First-principles data

Si7C (I-42m)
functional: r²SCAN0
calculated smallest direct gap: 1.732 eV

AgCNS (R3m)
functional: rev-vdW-DF2
calculated smallest direct gap: 2.519 eV

CdOSrTe (P6_3mc), using the SrZnOTe cell parameters
functional: vdW-DF2
calculated smallest direct gap: 1.145 eV

Cs2KRbPt2C4 (Cm), -2% biaxial strain in the (010) plane
functional: SCAN0
calculated smallest direct gap: 2.438 eV

CdPSeTl (R3m), using the CdInPSe cell parameters
functional: B3PW91
calculated smallest direct gap: 0.710 eV

K2O2Sr (P-3m1)
functional: WC
calculated smallest direct gap: 0.595 eV

LuO4Sb (I4_1/a)
functional: DFT-PBEsol
calculated smallest direct gap: 2.259 eV

La2Sc3In2N7 (R3m), on the lattice of Y2Sc3In2N7
functional: DFT-HSE06
calculated smallest direct gap: 1.613 eV

Al2Ga3InN6 (P3m1)
functional: DFT-r2SCAN
calculated smallest direct gap: 1.516 eV

Cd4SeSnTe4 (R3m)
functional: DFT-HSE06
calculated smallest direct gap: 1.133 eV

Ba2InO3F (P4/nmm), +2% biaxial strain in the (001) plane
functional: GW (G₀W₀@HSE06)
calculated smallest direct gap: 4.882 eV

CdMg2O4Zn (R-3m), at a pressure of 10 GPa
functional: PBEsol+D3(BJ)
calculated smallest direct gap: 2.017 eV

Mg2S4Th (Cmmm)
functional: DD-RSH-CAM+SOC
calculated smallest direct gap: 3.625 eV

4H-tin(IV) sulfide (P6_3mc)
functional: r²SCAN0
calculated smallest direct gap: 3.313 eV
observed: SnS2 (CdI2 type, P-3m1): smallest direct gap 2.88 eV (single crystal, forbidden direct transitions, optical absorption)

AsCd2P3Si2 (C2)
functional: GW (G₀W₀@HSE06)
calculated smallest direct gap: 1.990 eV

LiO (P-62m), +2% uniaxial strain along [1-100]
functional: PBEsol0
calculated smallest direct gap: 5.767 eV
observed: unstrained LiO (P63/mmc): optical gap 3.0 eV (powder, 295 K, UV/Vis diffuse reflectance)

B2GaP2Sb (P3m1)
functional: DFT-HSE06
calculated smallest direct gap: 1.173 eV
hole mass (harmonic mean over directions): 0.238 m_e

chalcopyrite CuGaS2 (I-42d)
functional: DFT-HSE06
calculated smallest direct gap: 2.147 eV
observed: band gap 2.4 eV

wurtzite zinc(II) oxide, -0.8% biaxial strain parallel to (10-10)
functional: DFT-HSE06
calculated smallest direct gap: 2.345 eV
observed: unstrained ZnO (P63mc): band gap 3.4 eV (298 K)

AlGaN2 (P3m1)
functional: GLLB-SC
calculated smallest direct gap: 4.576 eV

Al5As6In (C222)
functional: rMGGAC
remark: doubtful: the run may have ended in a false, metastable or unconverged electronic or spin state
calculated smallest direct gap: 2.222 eV

Ca3GeO (Imma)
functional: HSE03
calculated smallest direct gap: 0.487 eV
observed: band gap 0.8 eV (powder, diffuse reflectance)

O6SSb2 (C2/c), -2.25% biaxial strain parallel to (010)
functional: DFT-r2SCAN
calculated smallest direct gap: 3.735 eV

MgMoN2 (P6_3/mmc), ε_[11-20] = +1.6%, uniaxial
functional: BLYP
calculated smallest direct gap: 1.507 eV